MACE-MPA-0 (machine-learned potential) gives tetragonal HfMoO4 [No. 123] (remark: not the ground state) a volume of 10.9 Å³/atom.
MACE-MPA-0 (machine-learned potential) predicts that rhombohedral B3Ga3Sc [No. 160] has a lowest optical phonon at the zone centre (negative if imaginary) of -82.61 cm⁻¹.
LDA predicts that monoclinic AlInN3Sc [No. 12] has a formation energy of -1.17 eV/atom.
rev-vdW-DF2 gives PbSb2S2Te2 [R3m] a formation energy of -0.10 eV/atom.
PBEsol gives BaPd2Sb2 [P4/mmm] (remark: without LO-TO splitting) a highest zone-center phonon of 189 cm-1.
PBEsol predicts that trigonal NiPdPt [No. 156] (with the lattice vectors of CoPtNi) has a mean distance to the nearest neighbour of 2.486 Å and a mean distance from the Pd site to its 12 nearest neighbours of 2.606 Å.
PBE gives tetragonal BaMn2Sb2 [No. 139] (+2.4% [110] uniaxial strain) (remark: not the ground state) a magnetic moment of 1.43 μB/atom.
LDA gives hexagonal AgGdGe [No. 189] a density of states within about 0.2 eV of the Fermi level of 0.180 states/eV per atom, a spin polarisation near the Fermi level of -15.81 % and a largest spin moment on one atom of 6.934 μB.
PBE gives monoclinic ordered Ta0.5Nb0.5W [No. 10] a density of states within about 0.4 eV of the Fermi level of 0.691 states/eV per atom.
PBEsol predicts that monoclinic MoN2O2Ti [No. 12] ((010) in-plane biaxial strain of +1%, no out-of-plane cell relaxation) has a mean distance to the nearest neighbour of 1.850 Å, a shortest distance from O to its first shell of neighbours of 1.814 Å and a longest distance from O to its first shell of neighbours of 1.938 Å.
rev-vdW-DF2 predicts that SnO [Cmc21] has a volume of 17.9 Å³/atom. Measurements on it find a volume of 19.88 Å³/atom (diffraction).
PBE predicts that tetragonal ordered Ge0.2Si0.8C [No. 119] (+1.6% (001) biaxial strain) (remark: doubtful) has a hole mass (harmonic mean over directions) of 0.545 m_e.
PBE gives Au [Fm-3m] an elastic constant C44 of 39.49 GPa, a Poisson's ratio (Hill average) of 0.420, a longitudinal speed of sound in a polycrystal of 3.105 km/s, a transverse speed of sound in a polycrystal of 1.151 km/s and an elastic Debye temperature of 147.8 K. In the lab, Au (Fm-3m) shows a C44 of 42 GPa (cubic, single crystal, 296.5 K), a Poisson's ratio of 0.4 (298 K), a longitudinal speed of sound of 3240 m/s (293 K, hard drawn), a transverse speed of sound of 1200 m/s (293 K, hard drawn) and a Debye temperature of 165 K (fcc).
r2SCAN predicts that monoclinic MoN2O2Re [No. 7] (remark: doubtful: it includes the strain energy of another functional's geometry) has a formation energy of -0.90 eV/atom.
HSE03 gives B2NAs [P-4m2] a computed smallest direct gap of 0.480 eV.
PBEsol predicts that tetragonal Si2W [No. 123] (with the lattice vectors of FeSi2) has a lowest optical phonon at the zone centre (negative if imaginary) of 237.8 cm⁻¹.
LAK predicts that trigonal ordered MoSe0.5Te1.5 [No. 156] has a computed band gap of 0.65 eV.
MACE-MPA-0 (machine-learned potential) predicts that cubic ordered PbHf0.5Zr0.5O3 [No. 225] has a volume of 14.6 Å³/atom.
PBE predicts that Ti2Nb3VN6 [Cm] (-2% biaxial strain in the (001) plane) has a density of states within about 0.4 eV of the Fermi level of 0.453 states/eV per atom, an energy relative to the unstrained cell of 15.00 meV/atom and a mean in-plane stress, positive in tension of -12.18 GPa.
PET-OMat-S (machine-learned potential) predicts that LiScTe2 [R-3m] has a lowest optical phonon at the zone centre (negative if imaginary) of 87.75 cm⁻¹.
PBEsol gives Fe2OS [C2/m] a formation energy of -0.54 eV/atom.
PBEsol gives monoclinic MoNiSi4Ti2 [No. 6] (+2.25% shear deformation between [010] and [001]) a mean distance to the nearest neighbour of 2.360 Å, a shortest distance from Ti to its first shell of neighbours of 2.479 Å and a longest distance from Ti to its first shell of neighbours of 2.795 Å.
SevenNet-l3i5 (machine-learned potential) predicts that rhombohedral CdSSeSn [No. 160] has a bulk modulus of 52 GPa.
WC predicts that ε-MoO3 has a computed band gap of 1.74 eV. In experiments on MoO3 (α, orthorhombic), the band gap is 3.0 eV (bulk, approximate value).
MEAM (force field) predicts that rhombohedral Co3Cr [No. 166] has a shear modulus (Hill average) of 65.47 GPa, a Young's modulus (Hill average) of 177.5 GPa, an elastic constant C11 of 316.2 GPa, an elastic constant C12 of 163.1 GPa, an elastic constant C13 of 154.7 GPa and an elastic constant C33 of 275.9 GPa.
PBEsol predicts that hexagonal GePb [No. 186] (external pressure of 4.5 GPa) has a volume of 29.7 Å³/atom.
MACE-MPA-0 (machine-learned potential) gives cubic LuMg2 [No. 227] a volume of 25.1 Å³/atom.
PBE predicts that cubic ordered Sn0.5Si0.5Se2 [No. 216] has a formation energy of 0.23 eV/atom.
r2SCAN gives rock-salt InN a Poisson's ratio (Hill average) of 0.259, a longitudinal speed of sound in a polycrystal of 6.231 km/s, a transverse speed of sound in a polycrystal of 3.552 km/s and an elastic Debye temperature of 504.1 K. In the lab, InN (P63mc) shows a Debye temperature of 674 K (300 K).
PBE predicts that tetragonal ordered W0.75Mo0.25O3 [No. 75] (-1% (001) biaxial strain) (remark: doubtful) has a hole mass (harmonic mean over directions) of 6.144 m_e.
PBEsol predicts that C14 HfAl2 [P63/mmc] (+3% biaxial strain in the (0001) plane, other dimensions held) (remark: doubtful: the average over energy may be far from the value at the Fermi level itself, and can even change the other way) has a density of states within about 0.4 eV of the Fermi level of 0.407 states/eV per atom.
optB88-vdW predicts that monoclinic Si2TaTi3Zn2 [No. 12] has a density of states within about 0.4 eV of the Fermi level of 0.630 states/eV per atom.